wurtzite AlSb (P63mc), (21-30) surface by DFT-r2SCAN => surface energy 0.59 J/m²
TiZnN₂ (P2₁) by DFT-HSE06 => theoretical band gap 2.87 eV
ilmenite-type SnCaO₃ by DFT-r2SCAN => volume 13.4 Å³ per atom [observed: volume 13.29 Å³/atom (diffraction)]
CdMg₄S₅ (I-4m2) by DFT-HSE06 => theoretical least direct gap 3.74 eV, theoretical band gap with spin-orbit coupling 3.71 eV
Hf3Zr9O23 (P1), (011) surface by DFT-r2SCAN => surface energy 1.29 J/m²
MgSi₃₀As₃₄ (C2/m) by r2SCAN+rVV10 => energy of formation -0.09 eV per atom
V₂NiO₆ (P2/m) by r2SCAN+U => bulk modulus 56 GPa
Al₄Zn₂Au₃Pt₃ (P-3m1) by revTPSS => density 13.15 g/cm³, states at Fermi level 0.23 per eV per atom
TaLaSr₂O₆(100) surface (P2₁/c) by the study of adsorption in HSE06+D4 (starting from r2SCAN's structures) => adsorption energy of H by HSE06+D4 0.67 eV
W7Re2B4C7 (P-6m2) by DFT-r2SCAN => energy of formation -0.21 eV per atom
TlSi15As (P3m1) by DFT-r2SCAN => share of the equilibrium shape on its main form of face 91 %, flatness of the equilibrium shape 18.69, elongation of the equilibrium shape 1
InBrCl₂ (Fddd) by r2SCAN+rVV10 => theoretical band gap 3.52 eV
K₃LaO₆ (P2₁3) by HSEsol => theoretical least direct gap 5.27 eV, density 3.80 g/cm³
Pt₈Ce (R32) by DFT-r2SCAN => volume 17.2 Å³ per atom
orthorhombic HfSrO₃ (Pnma) by DFT-HSE06 => theoretical least direct gap 5.86 eV, theoretical band gap with spin-orbit coupling 5.76 eV, density 7.64 g/cm³, energy above competing phases -46 meV/atom [observed: density 7.6 g/cm³ (orthorhombic perovskite); HfSrO3 (Pnma): band gap 6.1 eV (film, spectroscopic ellipsometry)]
LiSr2SbTe (P63/mmc) by DFT-HSE06 => theoretical band gap 1.69 eV